Benchmark for CsLiBaP2O7 (P21/c)

### Volume
| source | value | notes |
|---|---|---|
| expt. | 16.47 Å³/atom | 296 K, diffraction |
| DFT (r2SCAN) | 16.58 Å³/atom | calculated |